Computed values

Calculations on InBi (P4/nmm) with PBE+D3(BJ) yield an avg. Fermi velocity v_F of 6.566 10⁵ m/s, a Voigt–Reuss–Hill shear modulus of 22.10 GPa, a Young's modulus (Voigt–Reuss–Hill average) of 56.12 GPa, a C11 of 68.66 GPa, a C12 of 36.85 GPa and a C13 of 29.12 GPa.

Calculations on wurtzite GaAs (P6_3mc) with PBE+D3(BJ) yield a Voigt–Reuss–Hill shear modulus of 41.89 GPa, a Young's modulus (Voigt–Reuss–Hill average) of 104.3 GPa, a C11 of 130.0 GPa, a C12 of 44.72 GPa and a C13 of 27.79 GPa. In experiments on GaAs (F-43m), the shear modulus is 46.6 GPa and the Young's modulus is 118 GPa.